DFT results

When hexagonal Y₈Pd (space group P-62m) (biaxially strained by -0.8% in the (0001) plane) is calculated with MACE-MPA-0 (machine-learned potential), the atomic volume is 30.0 Å^3/atom.

We ran PET-OMAD-S+D3(BJ) (machine-learned potential) on monoclinic ordered Sc₀.₂₅Ga₀.₅Al₀.₂₅N (space group Pm) (at a pressure of 6 GPa) and found that its atomic volume is 11.2 Å^3/atom.

We ran PET-OMat-S (machine-learned potential) on tetragonal Ni₂TaAl (space group P4/mmm) and found that its atomic volume is 13.1 Å^3/atom.

When Pt2Co5Ni3 (space group P3m1) (at 10 GPa) is calculated with BEEF-vdW, the atomic volume is 11.8 Å^3/atom.

When tetragonal ordered BaPt₂In₁.₅Ga₀.₅ (space group P-4m2) is calculated with PET-OMat-S (machine-learned potential), the atomic volume is 24.6 Å^3/atom.

When rock salt GaN is calculated with DFT-HSE06, the atomic volume is 9.3 Å^3/atom. As measured, GaN (P63mc) has a volume of 11.52 Å³/atom (diffraction).

We ran vdW-DF2 on orthorhombic La₂Fe₄AsPN₂ (space group Amm2) (NM calculation) and found that its atomic volume is 15.2 Å^3/atom.

We ran DFT-r2SCAN on tetragonal Ti₃MoAl₂ (space group P4/mmm) (at a pressure of 8 GPa) and found that its atomic volume is 15.2 Å^3/atom.

We ran SevenNet-0 (machine-learned potential) on ilmenite-type MnGeO₃ and found that its atomic volume is 10.9 Å^3/atom. In the lab, MnGeO3 (Pbca) shows a volume of 12.20 Å³/atom (diffraction).

We ran DFT-r2SCAN on orthorhombic Li₂MgBr₄ (space group Cmmm) (+1.6% uniaxial strain parallel to [010]) and found that its atomic volume is 23.6 Å^3/atom.

When triclinic NaAuI₆ (space group P-1) is calculated with r2SCAN+SOC, the atomic volume is 45.3 Å^3/atom.

When orthorhombic Co₂PtPdNi₄ (space group Pmm2) is calculated with DFT-PBEsol, the atomic volume is 11.6 Å^3/atom.

When hexagonal Sc₃YN₂ (space group P6₃/mmc) (biaxially strained by +2.4% in the (0001) plane) is calculated with PET-MAD-S 1.6 (machine-learned potential), the atomic volume is 17.5 Å^3/atom.

When tetragonal Al₄SnSb₂Se (space group I-42m) is calculated with DFT-r2SCAN, the atomic volume is 28.2 Å^3/atom.

We ran rigid-ion Morse (force field) on spinel Ni₂GeO₄ (-1.5% uniaxial strain parallel to [110]) and found that its atomic volume is 10.1 Å^3/atom.

We ran DFT-r2SCAN on monoclinic Te₂SeSO₈ (space group Cm) and found that its atomic volume is 15.2 Å^3/atom.